Computed values

Ni2Al5 (R-3m), +0.8% biaxial strain in the (0001) plane | EAM (force field) | cell volume per atom: 14.0 A^3/atom
Cu1 Fe1 Se1 Te1 (Pmm2, #25) | HSE03 | magnetization M: 0.00 μB/atom
NaLi2F3 (P2/m), -0.5% biaxial strain in the (010) plane | DFT-PBE | calculated direct band gap: 7.710 eV
O6 Pb2 Sn1 Ti1 (P4/mmm, #123) | WC | conduction-band effective mass: 0.29 m₀
Ge1 S1 Se1 Zn1 (Pmm2, #25) | DFT-PBE | cell volume per atom: 21.2 A^3/atom
beta-tin (I4₁/amd, #141) | DFT-PBEsol | cell volume per atom: 26.7 A^3/atom [expt.: volume 27.06 Å³/atom (298 K, diffraction)]
Cu2 Li1 Na1 O4 (P1̄, #2) | DFT-PBE | cell volume per atom: 11.0 A^3/atom
C1 N1 Ti1 W1 (P3, #143), at 2.5 GPa | DFT-PBE | cell volume per atom: 10.8 A^3/atom
ZB gallium arsenide, +2% uniaxial strain along [111] | vdW-DF-cx | cell volume per atom: 23.9 A^3/atom [expt.: unstrained GaAs (F-43m): volume 22.59 Å³/atom (diffraction)]
Co3 F8 Zn1 (P2/m, #10) | HSE03 | magnetization M: 0.75 μB/atom
Al2 As4 Ga3 Sb1 (R3m, #160), +1.6% biaxial strain in the (0001) plane | SevenNet-l3i5 (machine-learned potential) | energy difference ΔE with respect to the unstrained lattice: 4.535 meV per atom | average in-plane stress (tensile positive): 1.784 GPa
diamond-cubic germanium (Fd3̄m, #227), at 1.5 GPa | DFT (LDA) (remark: doubtful) | ρ_calc: 5.550 g cm⁻³ [expt.: Ge (Fd-3m) at ambient pressure: density 5.3 g/cm³ (grey-white form)]